First-principles data

formula & symmetry & case & theory & remark & result & experimental value \\
\hline
cubic NbNi$_{3}$ & No. 221 & pressure: 7.5 GPa & DFT (PBE) & - & calculated band gap E$_{g}$ 0.00 eV & - \\
rock-salt titanium monocarbide & No. 225 & - & DFT (PBE) & - & volume per atom 10.2 Å3/atom & volume 10.13 Å³/atom (diffraction) \\
Pb2TiSnO6 & P4/mmm & - & DFT (PBE) & - & lowest zone-center optical phonon frequency (negative if imaginary) -212.4 cm^-1 & - \\
trigonal BAl$_{5}$N$_{5}$P & No. 156 & - & HSE03 & - & calculated smallest direct gap 2.301 eV & - \\
triclinic RbCoAs$_{3}$O$_{9}$ & No. 1 & - & DFT (r2SCAN) & - & largest local magnetic moment (spin contribution) 2.720 Bohr magnetons & - \\
trigonal lanthanum aluminum oxide (LaAlO$_{3}$) & No. 156 & - & AM05 & - & volume per atom 13.2 Å3/atom & LaAlO3 (Pm-3m): volume 11.11 Å³/atom (diffraction) \\
monoclinic InZnSiN$_{3}$ & No. 9 & +2.4% biaxial strain parallel to (001), zero out-of-plane strain & HSE06@PBE & - & calculated band gap E$_{g}$ 2.57 eV & - \\
rhombohedral SbFeO$_{3}$ & No. 160 & - & MACE-MPA-0 (machine-learned potential) & not the ground state; without LO-TO splitting & top zone-centre optical mode 599 cm^-1 & - \\
trigonal Mg$_{4}$SnSiO$_{8}$ & No. 156 & - & DFT (LDA) & doubtful: it includes the strain energy of another functional's geometry & formation energy from the elements -2.72 eV atom⁻¹ & - \\
hexagonal Mn$_{2}$CuCoGe$_{2}$ & No. 187 & under uniaxial strain of +1.6% in the [1-100] direction & DFT (PBEsol) & - & magnetization M 0.99 μB per atom & - \\
huanzalaite (magnesium tungsten oxide) & - & (100) biaxial strain, ε = +1.6% & DFT (PBEsol) & - & ΔE vs. the undeformed cell 3.985 meV atom⁻¹; average in-plane normal stress (+ tensile, − compressive) 3.878 GPa & - \\
cubic yttrium monoselenide (YSe) & No. 225 & lattice parameters set to YS values & DFT (PBE) & - & electronic DOS in a window of about ±0.2 eV centered on the Fermi energy 0.442 states/eV per atom; avg. Fermi velocity v$_{F}$ 9.302 10⁵ m/s & - \\
rhombohedral CuSbOSe & No. 160 & pressure: 8 GPa & DFT (PBEsol) & - & unit-cell parameter a 3.865 Å; lattice constant c 15.36 Å; ρ 7.027 g/cc; average nearest-neighbor distance ⟨d$_{NN}$⟩ 2.217 Å; shortest Sb nearest-neighbour distance 2.236 Å; longest Sb–neighbour distance in the first coordination sphere 2.236 Å & - \\
rhombohedral Cd$_{2}$Be$_{3}$S$_{4}$Te & No. 160 & - & DFT (PBE) & - & ρ 4.159 g/cc; average nearest-neighbor distance ⟨d$_{NN}$⟩ 2.255 Å; unit-cell parameter a 3.780 Å; lattice constant c 49.14 Å; mean distance d$_{avg}$ of the 4 nearest atoms from the Be site 2.251 Å & - \\
trigonal InScO$_{3}$ & No. 156 & (11-20) biaxial strain, ε = +1.2% & DFT (r2SCAN) & - & unit-cell parameter a 3.405 Å; lattice constant c 6.035 Å; ρ 5.762 g/cc; average nearest-neighbor distance ⟨d$_{NN}$⟩ 2.122 Å; shortest O nearest-neighbour distance 2.000 Å; longest O–neighbour distance in the first coordination sphere 2.949 Å & - \\
Ca$_{2}$FeO$_{3}$Cl & - & 2D sheet & DFT (r2SCAN) & - & WF 4.54 eV & - \\